Calculated properties

| formula | symmetry | system | method | theoretical band gap [eV] | lab value |
|---|---|---|---|---|---|
| ilmenite-type ZnSnO$_{3}$ | No. 148 | - | hybrid DFT (HSE06) | 3.36 | band gap = 3.7 eV (powder, optical absorption) |
| CdAlAsSe | No. 160 | -1% (0001) biaxial strain | DFT (r2SCAN) | 1.60 | - |
| CaO | - | - | DFT (LDA) | 3.48 | band gap = 6.9 eV (direct, optical) |
| Hf$_{2}$Zr$_{2}$S$_{3}$Se$_{5}$ | No. 156 | - | HSE06+D3(BJ) | 0.80 | - |